Computed values

Q: What does DD-r2SCANH give for potassium neodymium tungstate in C2/m (remark: doubtful)?
A: The theoretical widest gap near the Fermi level is 5.811 eV and the theoretical gap between filled and empty levels is 5.811 eV.

Task: estimate the vdW-DF result for P substituting for Sb in La3Au3Sb4 in I-43d (1 in 16).
Answer: theoretical widest gap near the Fermi level 0.664 eV and theoretical gap between filled and empty levels 0.664 eV
Measurements on undoped La3Au3Sb4 (I-43d) find a band gap of 0.15 eV (polycrystal, optical reflectivity).

Q: What does HISS give for KP$_{2}$BiS$_{6}$ in P2$_{1}$?
A: The theoretical widest gap near the Fermi level is 3.573 eV and the theoretical gap between filled and empty levels is 3.573 eV.
Experiment gives it an optical gap of 2.3 eV (give or take 0.1, at room temperature, by diffuse reflectance, on a powder).

Task: estimate the HSE06 result for a phosphorus atom occupying an oxygen lattice site (PO) in NiAs-type barium oxide in P6<sub>3</sub>/mmc (1 out of 24).
Answer: theoretical widest gap near the Fermi level 1.440 eV, theoretical gap between filled and empty levels 1.440 eV and net spin moment of the cell 1 μB
Measurements on undoped BaO (Fm-3m) find a band gap of 4.2 eV (single crystal).

Task: estimate the PBE0 result for Ge substituting for B (next to 1 F and 3 O) in BiB2O4F in P32 (1 in 6) (remark: doubtful: the cell isn't fully relaxed).
Answer: theoretical widest gap near the Fermi level 2.213 eV, theoretical gap between filled and empty levels 2.213 eV, net spin moment of the cell 1 μB and largest spin moment on one atom 0.148 μB
In the lab, undoped BiB2O4F (P32) shows a band gap of 4.43 eV (powder, 295 K, UV-Vis diffuse reflectance).

Q: What does HSE06 give for a carbon atom occupying a nitrogen lattice site (CN) in AsNOTh<sub>2</sub> in P3m1 (1 out of 6)?
A: The theoretical widest gap near the Fermi level is 0.749 eV, the theoretical gap between filled and empty levels is 0.447 eV, the net spin moment of the cell is 1 μB and the largest spin moment on one atom is 0.317 μB.

Q: What does HSE06 give for a silver atom occupying a silicon lattice site (AgSi) in silica in Im-3m (1 out of 8)?
A: The theoretical widest gap near the Fermi level is 4.157 eV, the net spin moment of the cell is 1 μB and the largest spin moment on one atom is 0.357 μB.
Experiment gives undoped SiO2 (phase not stated) a band gap of 8.8 eV.

Q: What does mBJ give for a tin atom occupying a gallium lattice site (SnGa) (site 2 of 2) in ordered Ga<sub>0.8</sub>Al<sub>0.2</sub>As in Cm (1 out of 12)?
A: The theoretical widest gap near the Fermi level is 1.394 eV and the theoretical gap between filled and empty levels is 0.000 eV.
Measurements on Ga0.8Al0.2As (alloy, F-43m) find a band gap of 1.76 eV (film, low temperature, -400 mV bias, photocurrent onset).

Q: What does HSE06 give for CsF<sub>6</sub>KSe in P312?
A: The theoretical widest gap near the Fermi level is 5.846 eV and the theoretical gap between filled and empty levels is 5.846 eV.

Q: What does DD-RSH-CAM give for an antimony atom occupying an aluminum lattice site (SbAl) (site 2 of 2) in strontium dialuminate in C2/c (1 out of 16)?
A: The theoretical widest gap near the Fermi level is 6.398 eV and the theoretical gap between filled and empty levels is 6.398 eV.
Experimentally, SrAl4O7 (C2/c) has an optical gap of 5.11 eV (powder, doped with 15% Dy3+, combustion synthesis, UV absorption).

Q: What does HSE06 give for an indium atom occupying a zinc lattice site (InZn) in Sb<sub>2</sub>Sr<sub>2</sub>Zn in Cmc2<sub>1</sub> (1 out of 6)?
A: The theoretical widest gap near the Fermi level is 0.781 eV and the theoretical gap between filled and empty levels is 0.000 eV.

Task: estimate the HSE06 result for BrPZn<sub>2</sub> in I-42d.
Answer: theoretical widest gap near the Fermi level 2.738 eV and theoretical gap between filled and empty levels 2.738 eV

Task: estimate the DSH result for a rhenium atom occupying a zinc lattice site (ReZn) (site 2 of 2) in 4H-zinc sulfide (1 out of 16).
Answer: theoretical widest gap near the Fermi level 1.298 eV and theoretical gap between filled and empty levels 0.000 eV
In the lab, undoped ZnS (4H, P63mc) shows a band gap of 3.85 eV.

Task: estimate the MGGAC result for the neutral aluminum vacancy (VAl) (next to 4 Sb) in ordered AlAs<sub>0.2</sub>Sb<sub>0.8</sub> in I-4 (simulation box of 40 atoms) (remark: doubtful: the moment doesn't fit the electron count, so bands are partly filled on this k-mesh).
Answer: theoretical widest gap near the Fermi level 1.488 eV and theoretical gap between filled and empty levels 0.000 eV

Task: estimate the GW (G₀W₀@r2SCAN) result for Ge<sub>4</sub>S<sub>2</sub>SeTe in R3m.
Answer: theoretical widest gap near the Fermi level 0.461 eV and theoretical gap between filled and empty levels 0.461 eV

Task: estimate the evGW@r2SCAN result for CoI<sub>4</sub>Rb<sub>2</sub> in P2<sub>1</sub>/m.
Answer: theoretical widest gap near the Fermi level 5.372 eV and theoretical gap between filled and empty levels 5.372 eV

Task: estimate the r2SCAN+D3(BJ) result for a bismuth atom occupying a germanium lattice site (BiGe) in GeOSr<sub>3</sub> in Imma (1 out of 8).
Answer: theoretical widest gap near the Fermi level 0.404 eV and theoretical gap between filled and empty levels 0.000 eV

Task: estimate the HSE06 result for Sn substituting for In (site 4 of 4) in ScIn4N5 in Cm (1 in 12).
Answer: theoretical widest gap near the Fermi level 1.237 eV and theoretical gap between filled and empty levels 0.000 eV

Task: estimate the PBEsol result for Co substituting for Mn in SrMnF5 in C2/c (1 in 4) (remark: not the ground state; doubtful: the moment doesn't fit the electron count, so bands are partly filled on this k-mesh).
Answer: theoretical widest gap near the Fermi level 0.489 eV and theoretical gap between filled and empty levels 0.000 eV

Q: What does r2SCAN+rVV10 give for In substituting for Pb (site 2 of 2) in PbO in P212121 (1 in 16)?
A: The theoretical widest gap near the Fermi level is 0.862 eV and the theoretical gap between filled and empty levels is 0.862 eV.
As measured, undoped PbO (phase not stated) has a band gap of 1.9 eV (298 K).

Q: What does HSE06 give for ordered Cd<sub>0.75</sub>Hg<sub>0.25</sub>Te in Pmm2?
A: The theoretical widest gap near the Fermi level is 1.112 eV and the theoretical gap between filled and empty levels is 1.112 eV.
Experimentally, Cd0.75Hg0.25Te (alloy, F-43m) has an optical gap of 1.15 eV (film, electrodeposited as x = 0.72, annealed at 300 C with Hg loss, optical absorption).

Q: What does r2SCAN give for CaIn2PbCl6 in R3?
A: The theoretical widest gap near the Fermi level is 3.730 eV and the theoretical gap between filled and empty levels is 3.730 eV.

Task: estimate the HSE06 result for the neutral sulfur vacancy (VS) (site 2 of 6) in Cd<sub>6</sub>HgS<sub>6</sub>Se in R3m (simulation box of 42 atoms).
Answer: theoretical widest gap near the Fermi level 1.415 eV and theoretical gap between filled and empty levels 1.415 eV

Q: What does DD-PBE0 give for a germanium atom occupying a phosphorus lattice site (GeP) (next to 4 Ga) in ordered In<sub>0.125</sub>Ga<sub>0.875</sub>P in I-4m2 (1 out of 16)?
A: The theoretical widest gap near the Fermi level is 1.252 eV, the theoretical gap between filled and empty levels is 0.000 eV and the largest spin moment on one atom is 0.175 μB.